Simulation summary

Ag2GeHgS3Te (0 1 0) surface (#8), d_slab = 12.0 Å; HISS; theoretical E_g (direct) 2.204 eV
CdGeN2, (010) film, about 14 Å thick (on the ordered crystal's own axes), with Hg for the outermost Cd; DFT-HSE06; theoretical E_g (direct) 2.264 eV
AsIn4P3 (#156); DFT-HSE06; theoretical E_g (direct) 1.050 eV
barium trisulfide (BaS3) (#41), (1 0 0) surface plane, d_slab = 10.3 Å; DFT-HSE06; theoretical E_g (direct) 2.178 eV [experiment: BaS3 (P-421m): optical gap = 2.6 eV (give or take 0.1, at room temperature, from a Tauc plot of transmittance, on a polycrystalline film)]
CdS2Zn (1 1 0) surface (#31), d_slab = 13.7 Å; DFT-PBEsol; theoretical E_g (direct) 1.704 eV
MgZnS2 (I-42d), (110) surface, 7.8 Å film; DFT-HSE06; theoretical E_g (direct) 4.019 eV
LaFAt2 (R3m), sheet, 1 layer; TM; theoretical E_g (direct) 2.249 eV
IrSiTe (1 0 0) surface (#14), d_slab = 17.3 Å; revTPSS; theoretical E_g (direct) 0.703 eV
silica (SiO2) (#155), (10-10) surface plane, d_slab = 4.6 Å; revTPSS; theoretical E_g (direct) 3.889 eV [experiment: bulk SiO2 (P42/mnm): optical gap = 8.75 eV (single crystal, 290 K, optical absorption threshold)]
CdHg2Zn2S5 (R3m), (11-20) surface, 4.0 Å film; HSEsol+SOC; theoretical E_g (direct) 2.784 eV
AuLaS2 (0 1 0) surface (#12), d_slab = 6.9 Å; HSE03; theoretical E_g (direct) 2.209 eV
Ge3Si (0 1 0) surface (#25), H-terminated 6.5 Å slab; GW (G₀W₀@r2SCAN); theoretical E_g (direct) 2.102 eV